Calculated properties

## rock-salt BaS (space group Fm-3m)
GW (G0W0@PBE) results
calculated VBM–CBM gap: 3.41 eV
experimental value: band gap = 3.88 eV

## ordered Ge₀.₂₅Si₀.₇₅ (space group Fmm2), -1% uniaxial strain along [100]
HSE06 results
calculated VBM–CBM gap: 0.67 eV

## 2H-SiC (space group P6₃mc), at 5 GPa
PBE0 results
calculated VBM–CBM gap: 3.95 eV
experimental value: SiC (2H, P63mc) at ambient pressure: band gap = 3.33 eV (indirect)

## ordered PdGe₀.₅Si₀.₅ (space group P4/mmm)
LDA (VWN) results
calculated VBM–CBM gap: 0.00 eV

## half-Heusler VFeSb, at 8 GPa
HSE06 results
calculated VBM–CBM gap: 1.37 eV

## MgHgS2 (space group P-4m2), +1% biaxial strain in the (001) plane
PBEsol results
calculated VBM–CBM gap: 1.08 eV

## YAlN2 (space group P3m1), -3% biaxial strain in the (0001) plane
LDA results
calculated VBM–CBM gap: 1.87 eV

## InAl2N3 (space group P3m1), +3% biaxial strain in the (0001) plane
PBE+D3 results
calculated VBM–CBM gap: 1.26 eV

## O3-NaRhO₂
HSE06@PBE results
calculated VBM–CBM gap: 3.06 eV
experimental value: band gap = 1.8 eV (298 K, UV-vis diffuse reflectance)

## BaAlSiH (space group P3m1), -1.6% uniaxial strain along [0001]
PBE0@PBE results
calculated VBM–CBM gap: 1.68 eV

## Sc-Ag-Al compound ScAg₂Al (space group Fm3̄m), on the lattice of LiAg2Al
PBEsol results
calculated VBM–CBM gap: 0.00 eV

## Ni-Ru compound NiRu (space group P4/mmm)
PBEsol results
calculated VBM–CBM gap: 0.00 eV

## perovskite KTaO₃, -2.4% biaxial strain in the (001) plane
HSE06@PBE results
calculated VBM–CBM gap: 3.95 eV
experimental value: unstrained KTaO3 (perovskite, Pm-3m): band gap = 3.5 eV

## wurtzite GaN (space group P63mc), -0.75% biaxial strain in the (0001) plane
HSE06@PBE results
calculated VBM–CBM gap: 3.26 eV
experimental value: unstrained GaN (P63mc): band gap = 3.5 eV (bulk)

## Ba2NF (space group R-3m)
HSE06@PBE results
calculated VBM–CBM gap: 2.00 eV

## Zr-Ag-Cu-Al compound ZrAgCuAl (space group P4mm), on the lattice of TiAgCuAl
LDA results
calculated VBM–CBM gap: 0.00 eV